Measurements on CuF2 (P21/c) find a volume of 11.45 Å³/atom (diffraction). monoclinic cupric fluoride was studied in rev-vdW-DF2, where its average volume per atom equals 12 Å³ per atom.
In the lab, CsBi3Se5 (Pnma) shows a volume of 32.86 Å³/atom (293 K, diffraction). Within MS2, CsBi3Se5 [Pnma] is found to have an average volume per atom of 33 Å³ per atom.
Measurements on K (Im-3m) find a volume of 71.77 Å³/atom (66 K, diffraction). K [Im-3m] was studied in r²SCAN+rVV10, where its average volume per atom equals 75 Å³ per atom.
Measurements on Sr2MgSi2O7 (P-421m) find a volume of 13.81 Å³/atom (293 K, diffraction). Sr-åkermanite (distrontium magnesium disilicate) was studied in AM05, where its average volume per atom equals 14 Å³ per atom.
Measurements on CsSmGeSe4 (P212121) find a volume of 31.04 Å³/atom (298 K, diffraction). Within optB88-vdW, CsSmGeSe4 [P212121, #19] is found to have an average volume per atom of 32 Å³ per atom.
Experiment gives CsCuS6 (P-1) a volume of 25.24 Å³/atom (diffraction). CsCuS6 [P-1, #2] was studied in B3LYP (remark: it relaxed far from the starting structure), where its average volume per atom equals 45 Å³ per atom.
As measured, HfRh (Pm-3m) has a volume of 16.80 Å³/atom (diffraction). Within r²SCAN+D3, HfRh [Pm-3m, #221] is found to have an average volume per atom of 17 Å³ per atom.
Within r²SCAN+rVV10, calcium metavanadate [C2/m, #12] is found to have an average volume per atom of 13 Å³ per atom.